First-principles data

compound; space group; case; observed; functional; remark; result
ordered Ba0.5Sr0.5Bi3; P4/mmm; -; -; WC; doubtful; density of states within about 0.2 eV of the Fermi level 0.548 states/eV per atom
CsKO; F-43m; under biaxial strain of +1.6% in the (111) plane, other dimensions fixed; -; PBE+D3(BJ); -; "energy relative to the unstrained cell 2.055 meV/atom; mean in-plane stress, positive in tension 0.782 GPa"
CNTi2; R-3m; +2% (0001) biaxial strain; -; r2SCAN meta-GGA; -; strain normal to the (0001) plane -1.016 %
AlCu2Sb; Pmn21; in the Ni2AlSb lattice; -; DFT (PBE); -; calculated band gap 0.00 eV
Al4SSe2Te; -; ultrathin sheet, biaxially strained in plane by +1.5%; -; HSE06@PBE; -; calculated smallest direct gap 2.427 eV
ordered Hf0.5Ti0.5C; R-3m; -; -; PET-OMat-S (machine-learned potential); -; volume 11.4 Å³ per atom
Mo2S2SeTe; P3m1; under biaxial strain of +3% in the (0001) plane, other dimensions fixed; -; PBE+D3(BJ); without LO-TO splitting; top optical phonon 413 cm⁻¹
WPb2; P6222; -; -; PET-MAD-S 1.6 (machine-learned potential); -; volume 22.2 Å³ per atom
MoSe2Te2W; P3m1; -; -; GW (G0W0@PBE); -; calculated band gap 0.95 eV
CdZnS2; P-4m2; at 1.5 GPa; -; DFT (PBEsol); -; static permittivity 9.3
Ga5As4Sb; R3m; -; -; GFN1-xTB (tight binding); -; volume 25.1 Å³ per atom
Au3In; P-6m2; -; -; r2SCAN meta-GGA; -; density of states within about 0.2 eV of the Fermi level 0.242 states/eV per atom
ClF4Ge4N; Cm; -; -; rVV10; without LO-TO splitting; top optical phonon 685 cm⁻¹
Sr2ZrSnO6; Pmna; -; -; DFT (PBE); -; mean electron mass 0.39 electron masses
Cd4CsP3; R-3m; -; -; r2SCAN meta-GGA; -; mean electron mass 0.08 electron masses
H4Pb; Cmcm; in the SnH4 lattice; -; DFT (PBEsol); -; "mean distance to the nearest neighbour 1.098 Å; mean distance from the Pb site to its 3 nearest neighbours 2.649 Å"
Br4GeMg4; P-43m; -; -; DFT (PBEsol); -; mean electron mass 0.10 electron masses
ordered Si0.5Ge0.25Sn0.25; Cm; +1% strain along the [100] axis, no transverse cell relaxation; -; DFT-LDA; -; density of states within about 0.4 eV of the Fermi level 0.118 states/eV per atom
fcc Nb; -; -; Nb (Im-3m): volume 17.98 Å³/atom (diffraction); DFT (PBEsol); -; volume 18.1 Å³ per atom
YZn5; P6/mmm; -; volume 17.00 Å³/atom (diffraction); AM05; -; volume 16.0 Å³ per atom
anhydrite (CaO4S); Cmcm; -; -; r2SCAN meta-GGA; -; mean electron mass 0.52 electron masses
t-HfO2; -; -; HfO2 (phase not stated): smallest direct gap 5.9 eV; HSE06@PBE; -; calculated smallest direct gap 6.588 eV
MnNiSSe; -; ultrathin sheet; -; DFT (PBEsol); -; "mean distance to the nearest neighbour 2.199 Å; height between the outermost atoms 2.665 Å; lattice constant a 3.575 Å; lattice constant b 3.611 Å; mean distance from the Ni site to its 8 nearest neighbours 2.390 Å"
face-centered cubic Ni; -; -; ordered moment 0.6 μB (for Ni, reduced to saturation at 0 K); DFT (PBE); -; "density of states within about 0.2 eV of the Fermi level 1.647 states/eV per atom; mean Fermi velocity 2.866 10⁵ m/s; spin polarisation near the Fermi level -78.84 %; largest spin moment on one atom 0.641 μB"